{"compound": "PdMoS4", "space_group": "Imma, no. 74", "method": "GGA-PBEsol", "V/N [Å3/atom]": 19.1}
{"compound": "Rb2SrSnIBr5", "space_group": "Pmmm, no. 47", "system": "at a pressure of 2 GPa", "method": "GGA-PBEsol", "V/N [Å3/atom]": 37.9}
{"compound": "SiO2", "space_group": "P6322", "system": "at 6 GPa", "method": "BLYP", "V/N [Å3/atom]": 14.6, "experimental value": "SiO2 (P3221) at ambient pressure: volume = 12.56 Å³/atom (298 K, diffraction)"}
{"compound": "Mo4SSe3Te4", "space_group": "P3m1", "system": "+0.8% biaxial strain in the (0001) plane", "method": "PET-OMat-S+D3(BJ) (machine-learned potential)", "V/N [Å3/atom]": 21.8}
{"compound": "MgTiO3", "space_group": "C2/c", "method": "SevenNet-0 (machine-learned potential)", "V/N [Å3/atom]": 11.9, "experimental value": "MgTiO3 (R-3): volume = 10.26 Å³/atom (diffraction)"}
{"compound": "ScHfIr4", "space_group": "F-43m, no. 216", "method": "GGA-PBEsol", "V/N [Å3/atom]": 16.3}
{"compound": "FeP2F12", "space_group": "I-42d, no. 122", "method": "PBE+U", "V/N [Å3/atom]": 13.5}
{"compound": "In3GaAs2Bi2", "space_group": "P-4m2", "method": "GGA-PBE", "V/N [Å3/atom]": 33.1}
{"compound": "In2Ga3AlN6", "space_group": "Cm, no. 8", "system": "under biaxial strain of -3% in the (001) plane", "method": "GGA-PBEsol", "V/N [Å3/atom]": 12.0}
{"compound": "AlCu", "space_group": "Pm-3m", "system": "at 4 GPa", "method": "optB86b-vdW", "V/N [Å3/atom]": 12.8, "experimental value": "AlCu (C2/m) at ambient pressure: volume = 14.03 Å³/atom (diffraction)"}
{"compound": "BaSrTi2O6", "space_group": "P4/mmm, no. 123", "system": "under biaxial strain of +1.2% in the (110) plane", "method": "rigid-ion Morse (force field)", "V/N [Å3/atom]": 12.6}
{"compound": "W6Mo", "space_group": "R-3, no. 148", "method": "GFN1-xTB (tight binding)", "V/N [Å3/atom]": 17.2}
{"compound": "In2Sb2S3Te3", "space_group": "Cm, no. 8", "method": "GGA-PBEsol", "V/N [Å3/atom]": 27.4}
{"compound": "SrZrO3", "space_group": "Pnma", "system": "-1% uniaxial strain along [010]", "method": "PET-OMat-S+D3(BJ) (machine-learned potential)", "V/N [Å3/atom]": 13.8, "experimental value": "unstrained SrZrO3 (Pnma): volume = 13.79 Å³/atom (diffraction)"}
{"compound": "TiMoVN3", "space_group": "Imm2, no. 44", "system": "at a pressure of 6 GPa", "method": "DFT-LDA", "V/N [Å3/atom]": 8.9}
{"compound": "Hf3CN2", "space_group": "P6322, no. 182", "system": "under biaxial strain of +0.8% in the (0001) plane", "method": "r2SCAN meta-GGA", "V/N [Å3/atom]": 12.0}